Simulation summary

In experiments on Co2SiO4 (Pnma), the volume is 10.56 Å³/atom (diffraction). With revTPSS, we obtain for cobalt orthosilicate (space group Pnma) a mean atomic volume of 10.5 A^3/atom.
Measurements on ErPt2 (Fd-3m) find a volume of 18.11 Å³/atom (diffraction). With MS2, we obtain for intermetallic ErPt2 (space group Fd-3m) a mean atomic volume of 17.9 A^3/atom.
Measurements on In2O3 (Ia-3) find a volume of 12.94 Å³/atom (diffraction). With rVV10, we obtain for bixbyite indium(III) oxide a mean atomic volume of 13.8 A^3/atom.
With revTPSS, we obtain for BiTeCl (space group P63mc) a mean atomic volume of 37.2 A^3/atom.
Experimentally, S (R-3) has a volume of 24.10 Å³/atom (diffraction). Calculations on rhombohedral sulfur (space group R-3) with revPBE (remark: it relaxed far from the starting structure) yield a mean atomic volume of 61.6 A^3/atom.
Experimentally, CrSb2 (Pnnm) has a volume of 22.59 Å³/atom (diffraction). With vdW-DF3-opt2, we obtain for marcasite chromium diantimonide a mean atomic volume of 22.6 A^3/atom.
In the lab, MoSi2 (I4/mmm) shows a volume of 13.42 Å³/atom (diffraction). Calculations on α-molybdenum disilicide with rVV10 yield a mean atomic volume of 13.8 A^3/atom.
As measured, Ti3O5(OH)2 (C2/m) has a volume of 11.31 Å³/atom (300 K, diffraction). Calculations on hydrogen trititanate (space group C2/m) with r²SCAN+rVV10 yield a mean atomic volume of 11.4 A^3/atom.
Calculations on C15 GdAl2 with PBE+D3 yield a mean atomic volume of 19.8 A^3/atom.
In the lab, Na2SiO3 (Cmc21) shows a volume of 12.58 Å³/atom (diffraction). Calculations on sodium metasilicate (space group Cmc21) with PBE0 yield a mean atomic volume of 12.9 A^3/atom.
In experiments on Zr3N4 (I-43d), the volume is 10.94 Å³/atom (diffraction). Calculations on c-Zr3N4 (space group I-43d) with HSE06 yield a mean atomic volume of 10.9 A^3/atom.
In experiments on NaAlGe (P4/nmm), the volume is 21.46 Å³/atom (diffraction). With r²SCAN+D4, we obtain for the sodium aluminum germanide NaAlGe (space group P4/nmm) a mean atomic volume of 20.9 A^3/atom.